DFT results

When RuAl3 (P42/mnm) is calculated with DFT (PBEsol), the formation enthalpy is -0.46 eV atom⁻¹.
When CsCd4P2As (P4/mmm) is calculated with hybrid DFT (HSE06), the theoretical Eg^dir is 1.111 eV and the directionally averaged hole effective mass (harmonic mean) is 0.301 m₀.
When blue gold (AuIn2) ((110) in-plane biaxial strain of +1%) is calculated with DFT (PBEsol), the mean atomic volume is 23.6 Å³ per atom. Experiment gives unstrained AuIn2 (Fm-3m) a volume of 22.91 Å³/atom (diffraction).
We ran hybrid DFT (HSE06) on ScAlN2 (P4/mmm) ((001) in-plane biaxial strain of +0.8%) and found that its theoretical energy gap is 1.83 eV.
When HfPbGe2O8 (Pmmm) is calculated with DFT (PBEsol) (remark: doubtful: two programs disagree under PBEsol), the isotropic average of the lattice thermal conductivity tensor at 300 K is 10.91 W m⁻¹ K⁻¹ and the lattice thermal conductivity (κxx + κyy + κzz)/3 at 300 K with one isotope per element is 10.97 W m⁻¹ K⁻¹.
When 1T-HfSe2 (3 GPa) is calculated with r2SCAN+D3(BJ), the volume change is -7.066 %.
We ran HSE06+D3(BJ) on InSb3STe3Se2 (Cm) and found that its theoretical energy gap is 0.93 eV.
We ran WC on wurtzite MgTe ((0001) in-plane biaxial strain of -1.5%) (remark: without LO-TO splitting) and found that its highest-frequency Γ mode without LO–TO splitting is 270 cm^-1.
When AlSe (P63/mmc) is calculated with DFT (LDA), the mean atomic volume is 19.9 Å³ per atom.
When Al4NP3 (Amm2) is calculated with GFN1-xTB (tight binding), the incompressibility is 72 GPa.
When Ca2Pb3O8 (C2/m) (5 GPa) is calculated with DFT (r2SCAN), the mean atomic volume is 14.6 Å³ per atom.
We ran MACE-MPA-0 (machine-learned potential) on HfZrTa2Ge2 (I4mm) (+1% uniaxial strain along [110], other dimensions held) and found that its lowest ω_opt(Γ) (< 0 if imaginary) is 82.05 cm^-1.
We ran DFT (r2SCAN) on Na4H2O2BrCl (Pm) (-2% uniaxial strain along [010]) and found that its mean atomic volume is 15.7 Å³ per atom.
We ran DFT (PBEsol) on TaAu4 (C2/m) and found that its mass density is 19.02 g/cc, its nearest-neighbor distance averaged over all atoms is 2.820 Å, its cell parameter a is 8.978 Å, its b is 4.186 Å, its c is 6.345 Å and its β angle of the conventional unit cell is 134.8 °.
We ran hybrid DFT (HSE06) on Pb2SSe (I41/amd) (remark: without LO-TO splitting) and found that its highest-frequency Γ mode without LO–TO splitting is 175 cm^-1.
When Au3Cu (P4/mmm) is calculated with TPSS, the density of states within about 0.2 eV of the Fermi energy is 0.290 states/eV per atom and the ⟨vF⟩ is 11.19 10⁵ m/s.
We ran DFT (PBEsol) on ferroelectric LiNbO3 (R3c) (at 12 GPa) and found that its mean atomic volume is 9.6 Å³ per atom. Measurements on LiNbO3 (R3c) at ambient pressure find a volume of 10.61 Å³/atom (293 K, diffraction).
When BaCuSn2Ge (I4mm) is calculated with hybrid DFT (HSE06), the theoretical energy gap is 0.00 eV.
When Ga7P2N4Sb (R3m) is calculated with r2SCAN+rVV10, the density of states within about 0.4 eV of the Fermi energy is 0.111 states/eV per atom.
When CsKMg2Sb2 (P4mm) is calculated with r2SCAN+SOC, the mean atomic volume is 35.1 Å³ per atom.
When In2SbTe (P4/mmm) is calculated with HISS, the mean atomic volume is 28.4 Å³ per atom.
When HgZn3Se2Te2 (P3m1) is calculated with SevenNet-0+D3(BJ) (machine-learned potential), the mean atomic volume is 26.9 Å³ per atom.
We ran PET-OMat-S (machine-learned potential) on Pb4CdSTe4 (R3m) (+3.6% shear strain between [11-20] and [1-100]) (remark: without LO-TO splitting) and found that its highest-frequency Γ mode without LO–TO splitting is 189 cm^-1.
We ran MS-B86bl on BaPb3Ga4O10 (P1) (remark: doubtful: it includes the strain energy of another functional's geometry) and found that its formation enthalpy is -1.54 eV atom⁻¹.